First-principles data

With DFT (r2SCAN), we obtain for chromium diboride (CrB2) (P63/mmc) a theoretical energy gap of 0.00 eV. Experiment gives CrB2 (P6/mmm) a band gap of 0 eV (a metal, no gap).
With DFT (LDA), we obtain for Mg4IrPdIn2 (P-6m2) (on the lattice of Mg4IrNiIn2) a theoretical energy gap of 0.00 eV.
With hybrid DFT (HSE06), we obtain for Sc2SbAsO6 (R3m) a theoretical E_g (direct) of 5.225 eV and a directional harmonic mean hole mass ⟨1/m_h*⟩⁻¹ of 2.413 m_0.
With hybrid DFT (HSE06), we obtain for Ba2CuS3 (Immm) a minimum optical phonon frequency ω_min at the Γ point (imaginary modes negative) of 62.36 cm-1.
Calculations on Au3BiSe4 (C2/m) with AM05 yield an electronic DOS in a window of about ±0.2 eV centered on the Fermi energy of 0.279 states/eV per atom.
With Stillinger-Weber (force field), we obtain for Cd6SeS3Te2 (C2) an arithmetic mean of the Voigt and Reuss shear moduli of 28.84 GPa, an aggregate Young's modulus Y (VRH) of 72.90 GPa, a largest normal-mode wavenumber at the simulation cell's Brillouin-zone center of 365.9 cm-1, an energy relative to the composition-weighted average of Cd3Se2Te and Cd3S2Te in their I-4m2 forms of 1.517 meV/atom, a ν_VRH of 0.264 and a longitudinal sound velocity v_l (polycrystalline) of 4.067 km/s.
Calculations on HfZrCoNi (Amm2) (+1% biaxial strain in the (001) plane) with r2SCAN+rVV10 yield an average volume per atom of 15.9 Å³ per atom.
Calculations on Mg3Mo2WRh6 (Cmmm) with SevenNet-l3i5 (machine-learned potential) yield an average volume per atom of 15.3 Å³ per atom.
With r2SCAN+D4, we obtain for Zn2In3GaO8 (R-3m) a heat of formation of -1.84 eV/atom.
With DFT-PBEsol, we obtain for PdNi2AgSn2 (Cmmm) (+0.8% biaxial strain in the (100) plane) an average volume per atom of 17.6 Å³ per atom.
Calculations on Cu2AgAl3O6 (C2/m) with DFT (r2SCAN) yield an average volume per atom of 10.3 Å³ per atom.
With PET-OMat-S (machine-learned potential), we obtain for SrPbSO6 (P312) a minimum optical phonon frequency ω_min at the Γ point (imaginary modes negative) of 84.18 cm-1.